First-principles data

* Li2MgCl2Br2 (Cmmm): HSE computed electronic band gap 6.28 eV
* tetragonal ScAlN2 (P-4m2), at 6 GPa: LDA computed electronic band gap 1.93 eV
* orthorhombic CaZn2O3 (Immm): DSH computed electronic band gap 3.94 eV
* AgMnInTe3 (P1), -3% biaxial strain in the (100) plane: PBEsol+DMFT computed electronic band gap 0.68 eV
* orthorhombic InGa2Zn (Pmmm): HSE12 computed electronic band gap 0.00 eV
* orthorhombic Bi4Te3S3 (Pmn2_1), +0.75% [010]/[100] shear strain: optB88-vdW computed electronic band gap 0.76 eV [experimental value: unstrained Bi2Te1.5S1.5 (alloy, R-3m): band gap = 0.2 eV (ARPES at 10-80 K)]
* tetragonal MgAu2Sn (P4/mmm): HSE computed electronic band gap 0.00 eV
* RbK2LaCl6 (R3), +4.5% uniaxial strain along [0001]: r2SCANh computed electronic band gap 6.68 eV